Simulation summary

Zn₃P₂ in Pn-3m / r²SCAN / average DOS within approximately ±0.2 eV of the Fermi level: 0.085 states/eV per atom
ordered Sc₀.₅In₀.₅N in P4/mmm, at 3 GPa / GGA-PBE / min. optical phonon freq. at Γ (imag. as negative): 148.9 cm-1
InAlNSb in Cm, -2% biaxial strain in the (010) plane / GGA-PBEsol / longest Al–X distance (X = first-shell neighbor): 1.911 Å / strain perpendicular to the (010) plane: 1.420 %
Zr₃CN₂ in P-3m1 / TPSS / average DOS within approximately ±0.4 eV of the Fermi level: 0.294 states/eV per atom
Al₃Ni₂ in R-3m, +3% biaxial strain in the (11-20) plane / EAM (force field) / volume per atom: 15 Å^3/atom
TiSiO4 in Cmmm / LDA+U / min. optical phonon freq. at Γ (imag. as negative): 136.6 cm-1
CuInF₄ in C2/m / PBE0 (remark: doubtful: the step to a band edge, which was taken from another method's bands, may not hold here) / calculated VBM–CBM gap: 1.4 eV
dhcp Al in P6₃/mmc, at 3 GPa / LDA / min. optical phonon freq. at Γ (imag. as negative): 92.63 cm-1
Heusler Ni₂MnSn in Fm-3m, +1.6% biaxial strain in the (111) plane, other dimensions held / rSCAN / average DOS within approximately ±0.2 eV of the Fermi level: 0.518 states/eV per atom / average band velocity magnitude at EF: 5.628 10⁵ m/s / spin polarisation in the vicinity of the Fermi level: -23.02 % / max. atomic spin moment ms: 3.881 μB
Na2NiO2 in I4/mmm / AM05 (remark: without LO-TO splitting) / highest Γ-point phonon frequency: 833 cm-1
alpha-CsPbCl₃ / PET-OMAD-S (machine-learned potential) / volume per atom: 35 Å^3/atom; vs experimental value: volume = 35.22 Å³/atom (diffraction)
half-Heusler TaFeSb, +3% uniaxial strain along [110] / LDA / calculated VBM–CBM gap: 0.8 eV; vs experimental value: unstrained TaFeSb (F-43m): band gap = 0.53 eV (room-temperature FTIR reflectance)
NaCuZnO₂ in I4mm, at 7.5 GPa / PET-OMAD-S (machine-learned potential) / volume per atom: 11 Å^3/atom
Heusler NbRu₂Al / PET-MAD-S 1.6 (machine-learned potential) / ΔEf: -0.8 eV per atom
InGaZnO₄ in R3m, +1% biaxial strain in the (0001) plane / GGA-PBEsol / volume per atom: 12 Å^3/atom
ordered Sn₀.₇₅Ge₀.₂₅O₂ in Pmmm / LDA / effective mass of electrons: 0.16 m0
ThCr₂Si₂ in I4/mmm / GGA-PBEsol / unit-cell parameter a: 4.027 Å / c: 10.35 Å / ρ: 7.759 g/cm^3 / average nearest-neighbour interatomic distance: 2.561 Å / shortest bond length from Th to its first coordination sphere: 3.104 Å / longest Th–X distance (X = first-shell neighbor): 3.279 Å; vs experimental value: a = 4.043, c = 10.577 Å (ThCr2Si2 type, X-ray diffraction), density = 7.53 g/cm³ (ThCr2Si2 type, X-ray density, X-ray diffraction)
CrTiCN in Cm, +2.4% biaxial strain in the (001) plane / MACE-MPA-0 (machine-learned potential) / strain energy Es: 12.04 meV/atom / mean in-plane stress σ∥ (positive = tensile): 9.157 GPa
AuLiZn2 in Fm-3m / vdW-DF-cx / single-crystal elastic constant C44: 67.43 GPa / ν_VRH: 0.371
ordered Sn₀.₂Si₀.₈C in I-4m2, +1.5% biaxial strain in the (100) plane / GGA-PBEsol / strain energy Es: 7.489 meV/atom / mean in-plane stress σ∥ (positive = tensile): 7.032 GPa
Sn₃PbS₄ in Pm-3m, on the lattice of Sn3PbSe4 / B3PW91 / calculated VBM–CBM gap: 0.0 eV
NiBr₂ in R-3m, +1.6% biaxial strain in the (0001) plane / vdW-DF-C09 / volume per atom: 23 Å^3/atom; vs experimental value: unstrained NiBr2 (R-3m): volume = 24.21 Å³/atom (diffraction)
PbSi₄C₄Sn in Imm2 / MACE-MPA-0 (machine-learned potential) / ΔEf: 0.2 eV per atom
ordered Hf₀.₂₅Zr₀.₇₅O₂ in P-42m / GW (G0W0 from PBE) / calculated VBM–CBM gap: 5.7 eV